{"formula": "orthopyroxene manganese metagermanate", "xc": "AM05", "spin moment of Mn [μB]": 4.01, "expt.": "ordered moment = 4.37 μB (orthorhombic, for Mn, 1.1 K, Mn I site)"}
{"formula": "scheelite calcium wolframate", "xc": "r²SCAN0", "theoretical band gap [eV]": 6.95}
{"formula": "Ti2CS", "sg": "P6_3/mmc, No. 194", "xc": "PBE+D3", "bulk modulus [GPa]": 195, "expt.": "bulk modulus = 140 GPa (hexagonal MAX phase, polycrystal, 298 K, sound velocities)"}
{"formula": "quartz-type germanium(IV) oxide", "xc": "DFT (PBEsol)", "volume [Å³ per atom]": 13.6, "expt.": "volume = 13.53 Å³/atom (diffraction)"}
{"formula": "spinel zinc manganese oxide", "xc": "B3LYP", "remark": "in its own antiferromagnetic order", "net magnetic moment [μB per atom]": 0.00}
{"formula": "trithorium tetranitride", "sg": "R-3m, No. 166", "xc": "r²SCAN-L", "lattice constant a [Å]": 3.876, "lattice constant c [Å]": 27.471, "expt.": "a = 3.87, c = 27.39 Å (hexagonal)"}
{"formula": "Ca3Cr2Si3O12", "sg": "Ia-3d, No. 230", "xc": "PBE0", "lattice constant a [Å]": 11.999, "expt.": "a = 11.97 Å (uvarovite)"}
{"formula": "monoclinic double perovskite Sr2InNbO6", "xc": "HSEsol", "static dielectric constant": 24.1, "expt.": "Sr2InNbO6 (phase not stated): static permittivity = 26 (ceramic, microwave frequency)"}
{"formula": "Pb3BiV3O12", "sg": "Cc, No. 9", "xc": "revPBE", "volume [Å³ per atom]": 18.4}
{"formula": "L12 ScAl3", "sg": "Pm-3m", "xc": "hybrid DFT (HSE06)", "elastic constant C33 [GPa]": 196, "elastic constant C44 [GPa]": 76.7, "elastic constant C66 [GPa]": 76.7}
{"formula": "KV4O10", "sg": "Cmcm, No. 63", "xc": "revPBE+D3", "remark": "the same as without the splitting, since it is a metal in revPBE+D3", "highest phonon at Γ with LO-TO splitting [cm⁻¹]": 1045}
{"formula": "tetragonal caesium superoxide", "sg": "I4/mmm, No. 139", "xc": "PET-OMATPES (a learned potential that was trained on r²SCAN), at its own relaxed structure and not DFT's", "volume [Å³ per atom]": 23.2, "expt.": "volume = 24.55 Å³/atom (diffraction)"}
{"formula": "NaCl-type barium monosulfide", "xc": "DFT (r2SCAN)", "lattice constant a [Å]": 6.425, "expt.": "a = 6.363 Å (cubic)"}
{"formula": "C15 ZrV2", "sg": "Fd-3m, No. 227", "xc": "HSEsol", "net magnetic moment [μB per atom]": 0.13}
{"formula": "KTP-type thallium titanyl phosphate", "xc": "r²SCAN+D3", "remark": "D3 may have made this false", "formation energy [eV per atom]": -2.58}
{"formula": "thiospinel CuRh2S4", "xc": "DFT (PBEsol)", "longitudinal speed of sound [km/s]": 5.50, "transverse speed of sound [km/s]": 2.47, "Debye temperature [K]": 326}
{"formula": "tetragonal spinel manganomanganic oxide", "xc": "PBEsol+U, on the crystal relaxed again in that, with a U of 3.9 eV on Mn", "remark": "the highest of several in any direction", "LO phonon at Γ [cm⁻¹]": 672}
{"formula": "spinel cadmium iron oxide", "sg": "Fd-3m, No. 227", "xc": "BEEF-vdW", "lattice constant a [Å]": 8.836, "expt.": "a = 8.69 Å (cF56)"}
{"formula": "rock-salt CaTe", "sg": "Fm-3m", "xc": "DFT (PBE)", "elastic constant C33 [GPa]": 82.3, "elastic constant C44 [GPa]": 18.5, "elastic constant C66 [GPa]": 18.5}
{"formula": "LiCa3OsO6", "sg": "R-3c, No. 167", "xc": "DFT (PBEsol)", "lattice constant a [Å]": 9.187, "lattice constant c [Å]": 10.692, "expt.": "a = 9.274, c = 10.78 Å (290 K, diffraction)"}
{"formula": "Tl6SeI4", "sg": "P4/mnc", "xc": "HSEsol", "volume [Å³ per atom]": 36.6, "expt.": "volume = 37.04 Å³/atom (diffraction)"}
{"formula": "H3PO4", "sg": "P21/c", "xc": "DFT (r2SCAN)", "lattice constant b [Å]": 4.781, "lattice constant c [Å]": 11.662, "cell angle β [degrees]": 95.84}
{"formula": "dysprosium gallium garnet (DyGG)", "xc": "r²SCAN0", "static dielectric constant": 11.7, "expt.": "static permittivity = 12.15 (ceramic, at 14.6 GHz)"}
{"formula": "potassium metasilicate", "sg": "P2_1/c, No. 14", "xc": "hybrid DFT (HSE06)", "remark": "it relaxed far from the starting structure", "formation energy [eV per atom]": -2.40, "expt.": "K2SiO3 (orthorhombic): formation enthalpy = -1589.9 kJ/mol (298 K)"}